DFT results

Ca3S2Se (space group No. 187) by PBEsol -> directional harmonic mean hole mass ⟨1/mh*⟩⁻¹ 0.668 m_0, Voigt–Reuss–Hill shear modulus 35.24 GPa, Hill Young's modulus EH 87.71 GPa, single-crystal elastic constant C11 101.2 GPa, single-crystal elastic constant C12 35.23 GPa
alpha-CsI3Sn by optB88-vdW -> volume 49.8 A^3/atom [observed: CsI3Sn (Pnma): volume = 43.59 Å³/atom (300 K, diffraction)]
S6SnTi2 (space group No. 164), Bi-for-S substitution (site 1 of 3), 4.17% Bi by PBE+D3(BJ) (remark: doubtful) -> net spin magnetic moment per cell 0.368 μB, maximum local spin moment 0.065 μB
Ge5Si2Sn (space group No. 111) by PBE+SOC -> DOS within ~0.4 eV of EF 0.045 states/eV per atom
NaPZn (100) surface (space group No. 129), 6.0 Å film by PBE+D3 -> surface energy γ 0.97 J/m^2
Ag7Au2In2Sn (space group No. 38) by PBEsol -> volume 18.4 A^3/atom
In2Ga3AlAs6 (space group P1), neutral Al-on-As antisite (site 6 of 6), 24-atom cell by r2SCAN (remark: doubtful: the moment doesn't fit the electron count, so bands are partly filled on this k-mesh) -> net spin magnetic moment per cell 0.761 μB, maximum local spin moment 0.065 μB
Ge3Si5W4 (space group No. 38), neutral W-site vacancy (next to 1 Ge and 9 Si), 24-atom cell, from the pure elements by optB88-vdW (remark: doubtful: it includes the strain energy of another functional's geometry) -> E_f 2.64 eV
zincblende AlAs (110) surface, 22.3 Å film by PBE -> electron affinity 4.32 eV [observed: AlAs (zincblende, F-43m): electron affinity = 3.5 eV (298 K)]
HfZrN2 (space group Pmma) by PBE -> formation energy per atom -1.72 eV atom⁻¹
PtSeTe (space group No. 8), Br-for-Te substitution (site 1 of 3), 1 in 9 by LDA (remark: doubtful: it includes the strain energy of another functional's geometry) -> substitution energy E_sub -0.27 eV
B2NP (11-20) surface (space group No. 160), 7.3 Å film by PBEsol -> surface energy γ 0.72 J/m^2
stishovite (O2Si), (001)-oriented surface, 6.7 Å film by PBE+D3(BJ) -> electron affinity 4.33 eV [observed: O2Si (amorphous): electron affinity = 0.9 eV (298 K)]
HfTaNbC3 (space group I4mm), neutral C interstitial, 30-atom cell by r2SCAN -> maximum host-atom displacement Δr_max 0.355 Å
AlO6Pb2Ta (space group No. 25) by PBE -> calculated largest energy gap near the Fermi level 1.591 eV, calculated gap between the highest occupied and lowest unoccupied levels 1.591 eV
GeO4Sn (space group No. 65), neutral Ge-site vacancy, 24-atom cell by PBEsol -> calculated largest energy gap near the Fermi level 1.438 eV, calculated gap between the highest occupied and lowest unoccupied levels 0.000 eV
Mg5ZnO6 (space group Cmmm) by LAK -> calculated energy band gap 3.86 eV
AsBrTa (space group No. 160) by r2SCAN (remark: doubtful: it includes the strain energy of another functional's geometry) -> formation energy per atom -0.46 eV atom⁻¹
CLi2Sr2Te (100) surface (space group No. 31), 6.2 Å film by PBEsol (remark: doubtful: the gap is so narrow that the bands may be crossed or inverted) -> calculated minimum vertical band gap 0.072 eV
Ge3Sn (11-20) surface (space group No. 160), 8.3 Å film, hydrogen-capped by RPBE -> calculated minimum vertical band gap 0.995 eV
Ga4In2PSb5 (space group No. 6), neutral Sb-on-In antisite defect (next to 1 P and 3 Sb), 24-atom cell, from the pure elements by PBE -> E_f 1.25 eV
CuInNa2P2 (001) surface (space group No. 115), 14.2 Å film by PBE -> ⟨dNN⟩ 2.737 Å, height difference between the highest and lowest nuclei in the film 12.05 Å, shortest nearest-neighbor distance 2.583 Å
AlGaMgS4 (space group R3m), sheet, 1 layer by vdW-DF-C09 (remark: doubtful) -> work function φ 7.18 eV
HfO6Sr2Ti (100) surface (space group No. 87), 8.4 Å film by PBE (remark: doubtful: it includes the strain energy of another functional's geometry) -> surface energy γ 1.15 J/m^2
HfN6Nb3Zr2 (space group No. 6), neutral Hf-on-Nb antisite defect (site 1 of 3), 24-atom cell by PBEsol -> DOS within ~0.4 eV of EF 0.320 states/eV per atom
InN3Sc2 (space group No. 12), C-for-N substitution (site 4 of 4), 16.7% C by LDA -> calculated gap between the highest occupied and lowest unoccupied levels 0.000 eV
CGe2Si5 (100) surface (space group No. 82), 7.9 Å film by PBEsol -> work function φ 4.69 eV
AlAsGa3In2P5 (space group No. 1) by GFN1-xTB (tight binding) -> isotropic aggregate VS 2.820 km/s, ΘD (elastic) 328.4 K
LuO7ScTi2 (space group No. 5) by PBEsol -> Voigt–Reuss–Hill shear modulus 44.58 GPa, Hill Young's modulus EH 120.6 GPa, ν (Hill average) 0.353
S2Zr (space group No. 14) by PBEsol -> volume 19.9 A^3/atom
NbSe2 (space group R-3m) by PBE+D3(BJ) -> unit cell dimension a 3.411 Å, cell length c 18.94 Å, crystallographic density Dx 6.549 g/cm3, ⟨dNN⟩ 2.594 Å, mean spacing of neighbouring layers 6.314 Å [observed: NbSe2 (P63/mmc): density = 6.3 g/cm³]
hexagonal graphite (C), two-dimensional structure, 1 layer by rev-vdW-DF2 -> work function φ 4.40 eV [observed: C (graphene, P63/mmc): work function = 4.39 eV (monolayer, threshold X-PEEM)]